First-principles data

| Formula | Space group | lab value | Method | Cell volume per atom [Å³/atom] |
|---|---|---|---|---|
| Be2Y2SiO7 | P-421m | volume = 10.50 Å³/atom (diffraction) | GGA-PBEsol | 10 |
| Sn7C | No. 215 | - | GGA-PBEsol | 29 |
| TlAg4Sc5 | No. 123 | - | PET-MAD-S 1.6 (machine-learned potential) | 21 |
| Rb2Tl4TaNbSe8 | P-42m | - | r²SCAN | 33 |